First-principles data

Task: estimate the SevenNet-l3i5 (machine-learned potential) result for Fe4CoGa5 [P4/mmm].
Answer: volume 12.3 Å³/atom

Task: estimate the CHGNet 0.3.0+D3(BJ) (machine-learned potential) result for hexagonal Zn₄AlGaO₇ [P6₃/mmc, No. 194] (-3% isotropic strain within the (0001) plane).
Answer: volume 10.8 Å³/atom

Q: What does r2SCAN meta-GGA give for monoclinic Ag₂CaSiSSe₃ [Cm, No. 8]?
A: The volume is 25.4 Å³/atom.

Q: What does MACE-MPA-0 (machine-learned potential) give for monoclinic TaMo₆Cr [C2/m, No. 12] (chemically ordered, C2/m)?
A: The volume is 15.6 Å³/atom.

Experimentally, MoO2 (P21/c) has a volume of 10.96 Å³/atom (diffraction).
Task: estimate the MACE-MPA-0 (machine-learned potential) result for cubic MoO₂ [Fm3̄m, No. 225].
Answer: volume 10.7 Å³/atom

Task: estimate the rVV10 result for Bi2GaSbTe6 [Cm].
Answer: volume 34.4 Å³/atom

Q: What does MACE-MPA-0 (machine-learned potential) give for tetragonal Fe₃Pt₂Pd₃ [P4̄m2, No. 115] (+4.5% isotropic strain within the (001) plane)?
A: The volume is 14.9 Å³/atom.

Task: estimate the r2SCAN meta-GGA result for orthorhombic Sr₂Si₃ [Cmcm, No. 63] (-2.4% isotropic strain within the (001) plane).
Answer: volume 23.9 Å³/atom

In the lab, unstrained IrSi (Pnma) shows a volume of 13.99 Å³/atom (diffraction).
Task: estimate the DFT (PBEsol) result for IrSi [P21/c] (-1.2% biaxial strain in the (001) plane).
Answer: volume 13.5 Å³/atom

Q: What does PET-OMAD-S (machine-learned potential) give for monoclinic Al₃Ga₃S₆TeSe₂ [Cm, No. 8] (+2% isotropic strain within the (001) plane)?
A: The volume is 23.5 Å³/atom.

Q: What does DFT-LDA give for Ba4Fe [Pm-3m] (remark: doubtful)?
A: The volume is 38.1 Å³/atom.

Task: estimate the DFT (PBEsol) result for cubic Sc₅AgS₈ [F4̄3m, No. 216].
Answer: volume 21.4 Å³/atom